orthorhombic MnTaNb2S6 (Cmcm) | r²SCAN+rVV10 | total magnetic moment per atom 0.00 μB per atom
cubic Nb3N4 (Fd-3m) | r²SCAN | total magnetic moment per atom 0.00 μB per atom
triclinic Zn4MoN4 (P1) | r²SCAN | ρ 6.08 g/cm3 | decomposition energy ΔE_d (compound minus competing phases) 38 meV per atom | cohesive energy (E_coh) 3.69 eV/atom | electronic DOS g(E_F) 0.04 per eV per atom
orthorhombic Nb4S5 (Cmc2_1) | r²SCAN+rVV10 | bulk modulus 123 GPa
orthorhombic NiSi2O5 (Pbam) | r²SCAN+U | largest site-resolved magnetic moment 1.71 μB | μ_0M_s 0.00 T | magnetic energy difference ΔE = E_other − E_FM (lowest-energy other order) -4 meV per magnetic atom
trigonal Zn5N3 (P-3m1) | r²SCAN | ρ 5.62 g/cm3 | decomposition energy ΔE_d (compound minus competing phases) 43 meV per atom | cohesive energy (E_coh) 2.70 eV/atom | electronic DOS g(E_F) 0.08 per eV per atom
triclinic K3Na(SeS)(CO3) (P1) | r²SCAN | shear elastic modulus 12 GPa | elastic modulus (E) 30 GPa
CuMgNiO3 (Cm) | r²SCAN+U | largest site-resolved magnetic moment 1.65 μB | μ_0M_s 0.21 T | magnetic energy difference ΔE = E_other − E_FM (lowest-energy other order) -54 meV per magnetic atom
trigonal GeSb4S4 (P-3m1) | r²SCAN+rVV10 | ρ 4.97 g/cm3 | decomposition energy ΔE_d (compound minus competing phases) 100 meV per atom | cohesive energy (E_coh) 3.21 eV/atom | electronic DOS g(E_F) 0.05 per eV per atom
monoclinic ScPS4 (C2/m) | HSE | calculated band gap E_g 2.41 eV
monoclinic Ba4FeNbO8 (P2_1/c) | r²SCAN+U | heat of formation -2.93 eV/atom
triclinic YBiIrO5 (P-1) | r²SCAN+rVV10 | ρ 9.09 g/cm3 | decomposition energy ΔE_d (compound minus competing phases) 59 meV per atom | cohesive energy (E_coh) 5.57 eV/atom | electronic DOS g(E_F) 0.16 per eV per atom
NiSbO3 (R-3) | r²SCAN+U | shear elastic modulus 88 GPa | elastic modulus (E) 221 GPa
pyrochlore Bi2Ru2O7, double counting: following, bands: r2scan, kelvin: 600 | r²SCAN+DMFT at 600 K, paramagnetic | DMFT bandgap E_g in the PM phase 0.0 eV | maximum persistent local magnetic moment along one axis in the paramagnetic state (DMFT) 0.81 μB | largest single-axis instantaneous local moment from dynamical mean-field theory 1.72 μB
orthorhombic MoNiSi (Pnma) | r²SCAN | heat of formation -0.48 eV/atom
hexagonal LiCa2Mn2P3 (P6_3/mmc) | r²SCAN | cell volume per atom 19.6 Å3/atom
trigonal ZrAu2AsP (P3m1) | r²SCAN+rVV10 | ρ 10.29 g/cm3 | decomposition energy ΔE_d (compound minus competing phases) 250 meV per atom | cohesive energy (E_coh) 4.43 eV/atom | electronic DOS g(E_F) 0.08 per eV per atom
monoclinic Fe2Ti2O7 (Cm) | r²SCAN+U | μ₀M (noncollinearity allowed) 0.00 T | net moment per magnetic atom from an unconstrained noncollinear calculation 0.00 μB
triclinic CoS (P1), treated as non-magnetic | r²SCAN+rVV10 | cell volume per atom 13.5 Å3/atom [experimental value: CoS (P63/mmc): volume 12.66 Å³/atom (diffraction)]
orthorhombic Bi2IrO5 (Pbam) | r²SCAN+rVV10 | cell volume per atom 13.4 Å3/atom
tetragonal InNbRuS5 (I-4) | r²SCAN+rVV10 | heat of formation -0.80 eV/atom
triclinic HfV6Rh (P1) | r²SCAN | ρ 8.49 g/cm3 | decomposition energy ΔE_d (compound minus competing phases) 36 meV per atom | cohesive energy (E_coh) 5.19 eV/atom | electronic DOS g(E_F) 0.87 per eV per atom
hexagonal Ta2FeAl3 (P6_3/mmc) | r²SCAN | total magnetic moment per atom 0.00 μB per atom
Ru7C (P21) | r²SCAN | calculated band gap E_g 0.00 eV